{"compound": "L1₂-ordered Pt3Ag", "system": "+2.4% biaxial strain in the (001) plane, other dimensions held", "method": "DFT-PBEsol", "remark": "without LO-TO splitting", "maximum zone-center phonon frequency (no LO-TO splitting) [cm-1]": 185}
{"compound": "MnP-type WP", "space_group": "Pnma", "method": "DFT-HSE06", "remark": "without LO-TO splitting", "maximum zone-center phonon frequency (no LO-TO splitting) [cm-1]": 439}
{"compound": "MgSnO3", "space_group": "Pnma", "system": "on the lattice of CdSnO3", "method": "DFT-PBEsol", "remark": "without LO-TO splitting", "maximum zone-center phonon frequency (no LO-TO splitting) [cm-1]": 595}
{"compound": "Ge2In2STe4", "space_group": "P-3m1", "system": "on the lattice of Sn2In2STe4", "method": "DFT (LDA)", "remark": "without LO-TO splitting", "maximum zone-center phonon frequency (no LO-TO splitting) [cm-1]": 182}
{"compound": "Pd2PtSn", "space_group": "P4/mmm", "method": "HISS", "remark": "without LO-TO splitting", "maximum zone-center phonon frequency (no LO-TO splitting) [cm-1]": 205}
{"compound": "Ni3PdAg", "space_group": "C2/c", "method": "DFT-r2SCAN", "remark": "without LO-TO splitting", "maximum zone-center phonon frequency (no LO-TO splitting) [cm-1]": 263}
{"compound": "CdZn2SeTe2", "space_group": "P2", "method": "Stillinger-Weber (force field)", "remark": "doubtful: it relaxed to a cell whose proportions differ from the given one's by over 8%; without LO-TO splitting", "maximum zone-center phonon frequency (no LO-TO splitting) [cm-1]": 268}
{"compound": "Hf2Se", "space_group": "P63/mmc", "method": "optB88-vdW", "remark": "without LO-TO splitting", "maximum zone-center phonon frequency (no LO-TO splitting) [cm-1]": 204}
{"compound": "LaTi2Ni", "space_group": "P4/mmm", "method": "DFT-PBEsol", "remark": "without LO-TO splitting", "maximum zone-center phonon frequency (no LO-TO splitting) [cm-1]": 229}
{"compound": "In3Al2P3As2", "space_group": "Imm2", "system": "+2% biaxial strain in the (001) plane", "method": "DFT-HSE06", "remark": "without LO-TO splitting", "maximum zone-center phonon frequency (no LO-TO splitting) [cm-1]": 406}
{"compound": "Hg2Zn3Se4Te", "space_group": "R3m", "system": "+1% biaxial strain in the (0001) plane, other dimensions held", "method": "Stillinger-Weber (force field)", "remark": "without LO-TO splitting", "maximum zone-center phonon frequency (no LO-TO splitting) [cm-1]": 310}
{"compound": "Al4SbBi3", "space_group": "P-43m", "method": "PET-OMAD-S (machine-learned potential)", "remark": "without LO-TO splitting", "maximum zone-center phonon frequency (no LO-TO splitting) [cm-1]": 316}
{"compound": "rutile-type IrO2", "system": "+2% uniaxial strain along [100]", "method": "vdW-DF-cx", "remark": "without LO-TO splitting", "maximum zone-center phonon frequency (no LO-TO splitting) [cm-1]": 763, "lab value": "unstrained IrO2 (rutile, P42/mnm): highest zone-centre phonon 752 cm⁻¹ (Raman scattering)"}
{"compound": "YZrPd2", "space_group": "Amm2", "method": "DFT-PBEsol", "remark": "without LO-TO splitting", "maximum zone-center phonon frequency (no LO-TO splitting) [cm-1]": 185}
{"compound": "Cu4SnPbSe6", "space_group": "Cm", "method": "PET-OMat-S (machine-learned potential)", "remark": "without LO-TO splitting", "maximum zone-center phonon frequency (no LO-TO splitting) [cm-1]": 204}
{"compound": "Si3Ge3N8", "space_group": "R-3m", "method": "DFT-HSE06", "remark": "without LO-TO splitting", "maximum zone-center phonon frequency (no LO-TO splitting) [cm-1]": 949}